| Formula | Symmetry | Case | Functional | Calculated direct band gap [eV] | expt. |
|---|---|---|---|---|---|
| Hf2SiGeO8 | No. 47 | - | HSE06@PBE | 3.489 | - |
| ordered Sn0.25Si0.75O2 | No. 71 | - | r2SCAN | 4.563 | - |
| PSeS | No. 12 | - | PBE+D3(BJ) | 0.571 | - |
| LiPSe2 | No. 9 | - | PBEsol | 0.678 | - |
| Ba6SiGeO10 | No. 121 | - | HSE06@PBE | 4.928 | - |
| ordered Mg0.75Zn0.25O | No. 221 | +2% biaxial strain in the (001) plane | r2SCAN | 4.039 | - |
| MgGeN2 (magnesium germanium nitride) | No. 160 | +2% biaxial strain in the (0001) plane, other dimensions held | LDA | 0.154 | MgGeN2 (Pna21): band gap 4.28 eV (film, optical transmittance) |
| ScInAlGaN4 | Imma | - | LDA (VWN) | 2.059 | - |
| GaAlO3 | No. 148 | +2.4% uniaxial strain along [0001], other dimensions held | PBE | 3.631 | GaAlO3 (alloy, R-3c): band gap 6.45 eV (film, XPS energy-loss onset) |
| ordered Al0.5In0.5N | No. 166 | +2.25% uniaxial strain along [0001], other dimensions held | PBE | 1.576 | Al0.5In0.5N (alloy, wurtzite, P63mc): optical gap 2.56 eV (film, sputtered on sapphire, degenerate n-type 10^20-10^21 cm-3, Burstein-Moss shifted) |
| CdAlS2Cl | No. 10 | - | PBE | 1.559 | - |
| ZrPbGeSiO8 | P2 | - | HSEsol | 3.182 | - |
| HgPbSe2 | No. 156 | - | HSEsol | 1.245 | - |
| RbKAs2F12 | No. 2 | +0.8% biaxial strain in the (001) plane | HSE06@PBE | 7.768 | - |
| ordered Ga0.6Al0.4P | No. 8 | -1% uniaxial strain along [100] | LDA | 1.941 | - |
| Sr2CaTeO6 | No. 12 | - | r2SCAN | 4.450 | - |